DFT results

With PET-OMat-S (machine-learned potential), we obtain for Mn₂STe (P6̄m2) (+3.6% shear strain between [11-20] and [0001]) a strain energy Es of 2.075 meV atom⁻¹ and a shear stress component of 0.964 GPa.
Calculations on NbSi₆Ta₂ (C222) (-1% biaxial strain in the (001) plane) with BLYP yield a DOS within ~0.2 eV of EF of 0.345 states/eV per atom.
With PET-MAD-S 1.6 (machine-learned potential), we obtain for normal spinel Ga₂MgO₄ (at 1.5 GPa) a V/N of 10.3 Å^3/atom.
With PW91, we obtain for HfO₄Sn (Cmmm) (remark: doubtful: it includes the strain energy of another functional's geometry) an enthalpy of formation of -2.56 eV/atom.
With MACE-MPA-0 (machine-learned potential), we obtain for CeNi₄Sn (Cmmm) a bulk modulus B0 of 127 GPa.
With revTPSS, we obtain for Cl₃In (R3̄c) a calculated minimum direct energy gap of 2.350 eV.
With DFT (LDA), we obtain for Rb3NbO8 (I-42m) a calculated electronic band gap of 2.76 eV.
Calculations on ClS (Aea2) with DFT (LDA) (remark: doubtful: it relaxed to a cell whose proportions differ from the given one's by over 8%) yield a V/N of 22.4 Å^3/atom.
With rev-vdW-DF2, we obtain for Ge8SSe7 (Cm) (-2.25% uniaxial strain along [010]) a CBM effective mass of 0.24 m0.
Calculations on PbSn2Se3 (P-3m1) (-4.5% uniaxial strain along [0001]) with DFT-PBEsol yield a V/N of 26.6 Å^3/atom.
With PET-MAD-S 1.6 (machine-learned potential), we obtain for Na5LiF6 (C2/m) (-1.5% uniaxial strain along [100], other dimensions held) a strain energy Es of 0.826 meV atom⁻¹ and a uniaxial normal stress (compression negative) of -1.556 GPa.
Calculations on Ge₂Sn (P6/mmm) with DFT-PBE yield a DOS within ~0.2 eV of EF of 0.461 states/eV per atom and a relative energy vs. the P3m1 polymorph of 204.5 meV atom⁻¹.
Calculations on Ge₇Sn (P3m1) (-3% biaxial strain in the (0001) plane) with SevenNet-l3i5 (machine-learned potential) yield a V/N of 24.3 Å^3/atom.
With GFN1-xTB (tight binding), we obtain for HfO₈Ti₃ (C222) (-1.5% biaxial strain in the (100) plane) a V/N of 10.5 Å^3/atom.
With PET-OMat-S (machine-learned potential), we obtain for CrSi2-type Ge₂Ta (+3% uniaxial strain along [0001]) a V/N of 16.6 Å^3/atom. Measurements on unstrained Ge2Ta (P6222) find a volume of 15.79 Å³/atom (diffraction).
With DFT (LDA), we obtain for PbZnSSe (R3m) a calculated minimum direct energy gap of 1.309 eV.
Calculations on FKNb₄O₅ (P4/mmm) with PET-OMat-S (machine-learned potential) yield a V/N of 13.7 Å^3/atom. As measured, it has a volume of 13.15 Å³/atom (diffraction).
Calculations on MnSe (I4̄m2) (-1% biaxial strain in the (110) plane) with SCAN yield a largest on-site spin moment of 4.167 μ_B.
Calculations on CdRbSb (P4/nmm) (+2.4% biaxial strain in the (001) plane, other dimensions held) with rSCAN (remark: doubtful) yield a strain energy Es of 6.453 meV atom⁻¹.
Calculations on VW₂ (Fmmm) (+1.6% biaxial strain in the (001) plane) with DFT-PBEsol yield a DOS within ~0.2 eV of EF of 0.550 states/eV per atom, a mean Fermi velocity ⟨vF⟩ of 6.236 10⁵ m/s, a strain energy Es of 10.85 meV atom⁻¹ and a ⟨σ∥⟩ (tension positive) of 7.022 GPa.
With DFT-PBE, we obtain for B₃Cr₁₅Ga₂Ho₂ (R3̄m) a V/N of 12.9 Å^3/atom.
Calculations on chalcopyrite MgP₂Sn with PET-OMat-S (machine-learned potential) yield a V/N of 25.6 Å^3/atom.
With GFN1-xTB (tight binding), we obtain for InGa2P3 (I-4m2) (-3.6% uniaxial strain along [100]) a strain energy Es of 9.732 meV atom⁻¹ and a uniaxial normal stress (compression negative) of -3.764 GPa.
With DFT-r2SCAN, we obtain for Co2NiSi6 (P-3m1) a unit-cell parameter a of 3.759 Å, a unit-cell parameter c of 9.261 Å, a mass density of 5.057 g/cm^3, a mean nearest-neighbour distance of 2.284 Å, a shortest Si–X distance (X in the first shell) of 2.264 Å and a longest Si–neighbour distance in the first coordination sphere of 2.664 Å.